Task: estimate the PBEsol+DMFT result for trigonal PtRh2 [P-3m1].
Answer: calculated bandgap energy 0.00 eV

Task: estimate the LAK result for tetragonal MgCu2SnS4 [P-42m] (same cell size and shape as MgCu2SnSe4).
Answer: calculated bandgap energy 0.23 eV
In the lab, unstrained MgCu2SnS4 (I-42m) shows a band gap of 1.6 eV.

Q: What does SCAN give for trigonal GeSi5C5Sn [P3m1]?
A: The calculated bandgap energy is 0.00 eV.

Q: What does HSE06 give for tetragonal Ba2CoAgC [P4/mmm] (external pressure of 3 GPa)?
A: The calculated bandgap energy is 0.00 eV.

Task: estimate the HISS result for orthorhombic MgVO3 [Cmcm].
Answer: calculated bandgap energy 5.41 eV

Task: estimate the HSE06 result for monoclinic InGa2Al3As4Sb2 [Cm] (uniaxial strain ∥ [100]: +3%).
Answer: calculated bandgap energy 0.71 eV

Q: What does PBEsol give for L12 NbRu3 (-2.4% biaxial strain parallel to (111), zero out-of-plane strain)?
A: The calculated bandgap energy is 0.00 eV.
Experiment gives unstrained NbRu3 (phase not stated) a band gap of 0 eV (a metal, no gap).

Q: What does HSE06 give for tetragonal TiAuIn2 [P4/mmm] (uniaxial strain ∥ [001]: -1.2%)?
A: The calculated bandgap energy is 0.00 eV.

Q: What does PBEsol give for In5P4As [I-4m2]?
A: The calculated bandgap energy is 0.35 eV.

Q: What does LDA give for cubic titanium aluminide [Fd-3m]?
A: The calculated bandgap energy is 0.00 eV.
In experiments on TiAl (P4/mmm), the band gap is 0 eV (metallic, no gap).

Task: estimate the HSE06 result for orthorhombic BaPdAs2 [Cmcm].
Answer: calculated bandgap energy 0.00 eV

Q: What does PBEsol give for rhombohedral AgAuSrSnCl6 [R3]?
A: The calculated bandgap energy is 2.41 eV.

Q: What does DD-RSH-CAM give for triclinic CsMgBeF5 [P1]?
A: The calculated bandgap energy is 13.18 eV.

Task: estimate the HSE06 result for monoclinic Li2YRhO4 [P2/m].
Answer: calculated bandgap energy 3.08 eV

Task: estimate the GW (G₀W₀@PBEsol) result for monoclinic YTl2BiSe4 [P2/m].
Answer: calculated bandgap energy 0.98 eV

Task: estimate the HISS result for rhombohedral cesium hexafluoroiodate(V) [R-3] (biaxially strained by +2% in the (10-10) plane).
Answer: calculated bandgap energy 5.79 eV